First-principles data

MgCd3S2TeSe (Pm) by LDA => mh* (harmonic average over directions) 0.270 m0
BeCu2GeSe4 (I-4) by HSE06 => calculated VBM–CBM gap 1.56 eV
MoSi4C5 (R3m), (0001) biaxial strain, ε = -0.5% by MACE-MPA-0 (machine-learned potential) => mean atomic volume 10.8 Å³ per atom
orthorhombic CaZrO3 (Pnma) by rigid-ion Morse (force field) => mean atomic volume 12.9 Å³ per atom; vs experiment: volume 12.87 Å³/atom (diffraction)
wurtzite ZnTe (P63mc), +1% uniaxial strain along [11-20] by r2SCAN => mh* (harmonic average over directions) 0.298 m0, ΔE vs. the undeformed cell 0.565 meV per atom, uniaxial normal stress (compression negative) 0.670 GPa; vs experiment: unstrained ZnTe (F-43m): hole mass 0.65 m_e (298 K)
In6BAsP2Sb4 (Cm) by r2SCAN => mean atomic volume 28.6 Å³ per atom
Sc2Se3 (Pnma) by vdW-DF3-opt2 => E_form -1.68 eV/atom
As4Se2S3 (C2/c), uniaxial [100] strain of -1.2% by r2SCAN+rVV10 => median photon energy of the optical transitions 3.970 eV
β-Co2P2O7, spin-parallel state by PBEsol => density of states within about 0.4 eV of the Fermi energy 0.544 states/eV per atom, spin polarisation near the Fermi level -99.60 %, highest spin moment of any atom 2.614 μ_B
MgSnSi2O6 (R-3) by r2SCAN+rVV10 => E_form -2.57 eV/atom
Y2RuZnC (P4/mmm), (100) biaxial strain, ε = -2% by PBEsol => mean atomic volume 17.8 Å³ per atom
Ti8C2N3 (C2/m), at a pressure of 12 GPa by PBEsol => density of states within about 0.4 eV of the Fermi energy 0.472 states/eV per atom
TiTa4Co5 (P4/mmm) by optB88-vdW => density of states within about 0.2 eV of the Fermi energy 0.982 states/eV per atom
Mo3Nb (Cmcm) by PET-OMat-S (machine-learned potential) => Voigt–Reuss–Hill shear modulus 91.07 GPa, isotropic Young's modulus in the Voigt–Reuss–Hill (VRH) scheme 241.5 GPa, Poisson's ratio from the Hill-averaged bulk and shear moduli 0.326, longitudinal wave speed cL in a polycrystal 6.036 km s⁻¹, transverse elastic wave velocity in the polycrystal 3.069 km s⁻¹, θD^el 403.5 K
Mg7FeO8 (P4/mmm) by PBEsol+DMFT => largest long-lived d-shell local moment in the paramagnetic state 3.838 μ_B, largest instantaneous d-electron local moment 3.858 μ_B
YTaN2O (P21/c) by MACE-MPA-0 (machine-learned potential) => bulk modulus B0 179 GPa
V3Nb3Ge2Si (P-62m) by LDA => density of states within about 0.2 eV of the Fermi energy 1.232 states/eV per atom, spin polarisation near the Fermi level -5.96 %, highest spin moment of any atom 0.189 μ_B
ScAsS2 (C2/c) by PBEsol => E_form -1.02 eV/atom
AgCu8 (R-3) by PBEsol => energy relative to the P-31m phase 0.95 meV per atom
Hg2Zn5S7 (I-4m2), (001) biaxial strain, ε = -3% by PET-MAD-S 1.6+D3(BJ) (machine-learned potential) => mean atomic volume 20.4 Å³ per atom
MgCu2WN4 (I-42m), +1.5% uniaxial strain along [100] by r2SCAN => mean atomic volume 12.0 Å³ per atom
VFeRhPt (Pmmm), at a pressure of 12 GPa by LDA (remark: doubtful) => mean atomic volume 12.0 Å³ per atom
WCuNi6 (P4/mmm) by EAM (force field) => bulk modulus B0 185 GPa
FeGe2 (P4/mmm), AFM stacking of FM (001) layers by r2SCAN => total magnetic moment per atom 0.00 μB per atom
FeZnSn2O6 (R3) by TASK => total magnetic moment per atom 0.41 μB per atom
CsNaZnS2 (C2/c), uniaxial [100] strain of -3% by MACE-MPA-0+D3(BJ) (machine-learned potential) => ΔE vs. the undeformed cell 1.425 meV per atom, uniaxial normal stress (compression negative) -0.619 GPa
B2 VRu (Pm-3m), at 4 GPa by vdW-DF-cx => density of states within about 0.2 eV of the Fermi energy 1.609 states/eV per atom, average vF 3.095 10⁵ m/s
Nb6AgPd3 (Amm2) by HSE06 => density of states within about 0.2 eV of the Fermi energy 0.545 states/eV per atom
YCuSi (P4/nmm), at a pressure of 1.5 GPa by r2SCAN => density of states within about 0.2 eV of the Fermi energy 0.327 states/eV per atom
Ag3AuSe2 (R32) by r2SCAN-L (remark: doubtful: it includes the strain energy of another functional's geometry) => E_form -0.10 eV/atom; vs experiment: Ag3AuSe2 (I4132): formation enthalpy -77 kJ/mol (at 298 K, by galvanic cell measurements)
Ga2AlN2P (P63mc) by M11-L => calculated VBM–CBM gap 0.00 eV
MnPt4Pd3 (I4/mmm) by MACE-MPA-0 (machine-learned potential) => lowest zone-centre optic mode frequency (negative when imaginary) 70.03 1/cm